DFT results

SnCdS2 (P4/mmm)
functional: rVV10
calculated E_gap: 0.00 eV

Ir7Ni (Fm-3m)
functional: optB86b-vdW
calculated E_gap: 0.00 eV

Hf2VSi2Ge (Cmmm), on the lattice of Ti2VSi2Ge
functional: N12
calculated E_gap: 0.00 eV

AlCdSiN3 (P21), -1.5% biaxial strain in the (100) plane
functional: hybrid DFT (HSE06)
calculated E_gap: 3.33 eV

NiLaSi (I41md)
functional: hybrid DFT (HSE06)
calculated E_gap: 0.00 eV
lab value: band gap = 0 eV (a metal, no gap)

PtW2 (I4/mcm), on the lattice of W2Co
functional: hybrid DFT (HSE06)
calculated E_gap: 0.00 eV

NbN (R3m)
functional: hybrid DFT (HSE06)
calculated E_gap: 0.00 eV
lab value: NbN (Fm-3m): band gap = 0 eV (a metal, no gap)

tetragonal WBaO4
functional: B3LYP
calculated E_gap: 6.65 eV